First-principles data

orthorhombic DyPtAl (space group Pnma) by DFT (r2SCAN) => calculated density 10.94 g/cc, formation energy ΔE_cp relative to the most competing phases -71 meV per atom, electronic DOS g(E_F) 0.44 per eV per atom
Y2Si2O7 (space group P21/m), (011) surface by r2SCAN+rVV10 => surface energy per unit area 1.34 J m-2
Ni (space group Fm-3m), no spin by r2SCAN+rVV10 => volume per atom 10.3 Å3/atom [observed: Ni (Fm-3m): volume 10.94 Å³/atom (diffraction)]
AgCd2InS4 (space group Cm), (001) surface by DFT (r2SCAN) (remark: may be polar) => surface energy per unit area 0.52 J m-2
tetragonal PrPd2Si2 (space group I4/mmm) by DFT (r2SCAN) => volume per atom 17.9 Å3/atom
monoclinic W23Rh48Pt (space group Pm), non-spin-polarized by DFT (r2SCAN) => volume per atom 14.3 Å3/atom
orthorhombic MgFeGaO4 (space group Imma) by DFT (r2SCAN) => G-modulus 77 GPa, E 202 GPa
orthorhombic La9Ni5O19 (space group Fmm2) by DFT (r2SCAN) => calculated density 6.56 g/cc, formation energy ΔE_cp relative to the most competing phases 56 meV per atom, cohesion energy 6.25 eV per atom
tetragonal SrGaAlTe4 (space group P4/nbm) by r2SCAN+rVV10 => calculated density 5.04 g/cc, formation energy ΔE_cp relative to the most competing phases 1 meV per atom, cohesion energy 3.61 eV per atom
monoclinic ZnMn15O4F24 (space group Cm) by r2SCAN+U => volume per atom 11.9 Å3/atom
triclinic BePt7(SO4)8 (space group P-1), (101) facet by DFT (r2SCAN) (remark: may be polar) => surface energy per unit area 0.62 J m-2
tetragonal Ti5Se4 (space group I4/m) by DFT (r2SCAN) => calculated density 5.55 g/cc, formation energy ΔE_cp relative to the most competing phases -16 meV per atom, cohesion energy 4.90 eV per atom, electronic DOS g(E_F) 0.48 per eV per atom